First-principles data

vdW-DF-cx predicts that LuScH2Br4 [P-6m2, No. 187] has a theoretical energy band gap of 2.8 eV.

HSE06+D3(BJ) gives CCl2F3I [Cmce, No. 64] a theoretical energy band gap of 3.3 eV.

PBE0-1/3 gives LiLuNiPb [F-43m, No. 216] (+0.5% biaxial strain in the (001) plane) a theoretical energy band gap of 1.0 eV.

In experiments on unstrained AgCd2GaSe4 (Pmn21), the band gap is 1.7 eV (293 K, optical absorption edge). HSE gives AgCd2GaSe4 [Cm, No. 8] (+2% biaxial strain in the (010) plane, other dimensions held) a theoretical energy band gap of 0.6 eV.